First-principles data

Task: estimate the r2SCAN meta-GGA result for Sb4Te2Se in No. 166.
Answer: average volume per atom 32 Å³/atom

Q: What does r2SCAN+U give for SnNi7Ba8F32 in No. 1?
A: The average volume per atom is 15 Å³/atom.

Task: estimate the r2SCAN+rVV10 result for NiTaCs2Te4 in No. 15.
Answer: average volume per atom 38 Å³/atom

Q: What does r2SCANh give for Cu16Zn8ZrSi7S32 in Cm?
A: The average volume per atom is 18 Å³/atom.

Task: estimate the r2SCAN meta-GGA result for MgSiAsP in I212121.
Answer: average volume per atom 22 Å³/atom

Q: What does r2SCAN meta-GGA give for Sc17Mo3ReO36 in P1?
A: The average volume per atom is 11 Å³/atom.

Q: What does r2SCAN meta-GGA give for ZnCu2SiSe2S2 in No. 7?
A: The average volume per atom is 19 Å³/atom.

Task: estimate the r2SCAN meta-GGA result for V2RuPt in I4/mmm.
Answer: average volume per atom 14 Å³/atom

Q: What does r2SCAN meta-GGA give for GaCu3 in No. 194?
A: The average volume per atom is 12 Å³/atom.

Q: What does r2SCAN meta-GGA give for HfVAs in I4/mmm?
A: The average volume per atom is 16 Å³/atom.

Q: What does r2SCAN meta-GGA give for AlHo2Si2 in No. 71?
A: The average volume per atom is 20 Å³/atom.
Measurements on it find a volume of 19.78 Å³/atom (diffraction).

Q: What does DFT-LDA give for Bi2FeZr6 in No. 189?
A: The average volume per atom is 21 Å³/atom.